Calculated properties

Compound & Symmetry & System & Method & Remark & V/N [Å³ per atom] & measured \\
\hline
Mo$_{3}$P$_{2}$ & P4/mbm, no. 127 & - & r²SCAN & - & 14.1 & - \\
AuTa & P4/mmm, no. 123 & - & GGA-PBEsol & - & 17.0 & - \\
BiCaPSr2 & P4/mmm & - & AM05 & - & 35.2 & - \\
LaAuZn2Si & Imm2 & -1.2% uniaxial strain along [100] & PET-MAD-S 1.6 (machine-learned potential) & - & 19.0 & - \\
rhombohedral graphite (C) & - & -0.5% uniaxial strain along [11-20] & r²SCAN+rVV10 & - & 8.7 & unstrained C (R-3m): volume = 8.74 Å³/atom (diffraction) \\
CrAgLiO$_{4}$ & I$\bar{4}$, no. 82 & - & HSE & - & 15.0 & - \\
MnBeO$_{2}$ & I$\bar{4}$2d, no. 122 & - & GGA-PBEsol & not the ground state & 9.5 & - \\
SiO2 & I41/amd & - & non-SCC DFTB (tight binding) & - & 8.2 & SiO2 (P3121): volume = 12.62 Å³/atom (diffraction) \\
W2ZrS5Te & Cm & - & rev-vdW-DF2 & - & 20.8 & - \\
Hg$_{2}$Pb$_{2}$Se$_{3}$Te & P3m1, no. 156 & - & GGA-PBEsol & - & 30.4 & - \\
Cr2MoN4V & P-6m2 & (0001) in-plane biaxial strain of -2.25% & r²SCAN & - & 8.4 & - \\
WNi7 & Fm-3m & - & SevenNet-0 (machine-learned potential) & - & 11.6 & - \\
BiTe & P4/mmm, no. 123 & - & r²SCAN & - & 33.6 & BiTe (P-3m1): volume = 33.94 Å³/atom (diffraction) \\
HgPbSe$_{2}$ & P4/mmm, no. 123 & - & r²SCAN & - & 26.6 & - \\
CaLaAl4 & F-43m & - & mBEEF & - & 21.7 & - \\
Cs$_{2}$GeBr$_{4}$ & I4/mmm, no. 139 & - & MS0 & - & 39.7 & - \\